Simulation summary

α-SnS [Pnma]
functional: rVV10
compression modulus: 31 GPa
observed: bulk modulus = 38.68 GPa (polycrystal, 97% dense, ultrasonic speeds)

BTiN$_2$Cl [No. 119]
functional: PBEsol
mass per unit volume: 3.433 g/cm³
average nearest-neighbor distance ⟨d$_{NN}$⟩: 1.745 Å
unit-cell parameter a: 3.713 Å
lattice constant c: 8.570 Å
avg. NN distance at the Ti site (4 neighbors): 2.014 Å

titanium oxide TiO$_2$ [No. 154]
functional: PBEsol
atomic volume: 19.7 A^3/atom
observed: TiO2 (P42/mnm): volume = 10.41 Å³/atom (diffraction)

α-quartz SiO$_2$, (0001)-plane biaxial strain: +2%, cell clamped out of plane
functional: PBEsol
static dielectric constant κ: 4.6
observed: unstrained SiO2 (quartz, P3121): static permittivity = 4.34 (single crystal, 290 to 295 K, at 30 MHz)

MnVAs2Br2 [Pm], +3% shear strain between [010] and [001]
functional: PBEsol
maximum local spin moment: 2.956 μB
energy relative to the unstrained structure: 1.753 meV/atom
shear stress τ: 0.927 GPa

lithium tantalum cobalt oxide Li$_4$TaCo$_3$O$_8$ [No. 166], uniaxial strain ε = -1.5% along [0001]
functional: RPBE
maximum local spin moment: 2.678 μB

Mg2TiGeO6 [R3]
functional: HSE06
calculated VBM–CBM gap: 5.09 eV

face-centered cubic Pd
functional: PBEsol
mass per unit volume: 12.16 g/cm³
average nearest-neighbor distance ⟨d$_{NN}$⟩: 2.739 Å
unit-cell parameter a: 3.873 Å
avg. NN distance at the Pd site (12 neighbors): 2.739 Å
observed: density = 12.03 g/cm³ (fcc, 298 K), a = 3.89 Å (fcc, 298 K)

ordered Zn$_{0.25}$Cd$_{0.75}$S [No. 8], uniaxial strain ε = +1% along [001]
functional: Stillinger-Weber (force field)
energy relative to the unstrained structure: 0.728 meV/atom
uniaxial normal stress (compression negative): 0.963 GPa

chalcopyrite MgSiN2 [I-42d]
functional: PBE+D3(BJ)
atomic volume: 10.6 A^3/atom

SrSc2B2O7 [R32]
functional: PBEsol
atomic volume: 16.4 A^3/atom

orthorhombic perovskite CdHfO$_3$
functional: PBEsol
calculated E$_g$^dir: 2.496 eV

CoAu$_2$In$_3$ intermetallic [No. 156]
functional: r2SCAN
net magnetization: 0.27 μ_B/atom

Sr2SnTiO6 [I4/m]
functional: PBE
heat of formation: -2.75 eV per atom

La2PbTiO6 [R-3]
functional: SevenNet-l3i5 (machine-learned potential)
atomic volume: 15.5 A^3/atom

rubidium lithium magnesium fluoride RbLiMgF$_4$ [No. 123]
functional: PBEsol
atomic volume: 14.9 A^3/atom

In$_3$Ga$_2$P$_3$As$_2$ [No. 44]
functional: PET-OMAD-S (machine-learned potential)
heat of formation: -0.24 eV per atom

ordered TaSi$_{0.5}$Ge$_{0.5}$ [No. 25], +1.5% strain along the [010] axis, no transverse cell relaxation
functional: r2SCAN
calculated VBM–CBM gap: 0.00 eV

CdCoF4 [P4/mmm]
functional: r2SCAN
remark: doubtful: it includes the strain energy of another functional's geometry
heat of formation: -2.31 eV per atom

Cu$_3$Al$_5$ intermetallic [No. 6]
functional: PBE
shortest Al–X distance (X in the first shell): 2.565 Å
longest Al–neighbour distance in the first coordination sphere: 2.956 Å

MoSeTe [No. 186], (0001)-plane biaxial strain: +1.6%, cell clamped out of plane
functional: PBE+D3(BJ)
energy relative to the unstrained structure: 6.022 meV/atom
average in-plane stress (σ$_{xx}$ + σ$_{yy}$)/2 (tensile > 0): 2.895 GPa

gallium sulfide GaS [No. 166], -3% strain along the [1$\bar{1}$00] axis, no transverse cell relaxation
functional: PBE+D3(BJ)
average nearest-neighbor distance ⟨d$_{NN}$⟩: 2.333 Å
shortest S–X distance (X in the first shell): 2.333 Å
longest S–neighbour distance in the first coordination sphere: 2.347 Å

cadmium phosphide Cd$_3$P$_2$ [No. 224]
functional: PBEsol
heat of formation: 0.15 eV per atom
observed: Cd3P2 (P42/nmc): formation enthalpy = -27.4 kcal/mol (298 K)

Pb$_3$STe$_2$ [No. 139]
functional: r2SCAN
calculated E$_g$^dir: 0.578 eV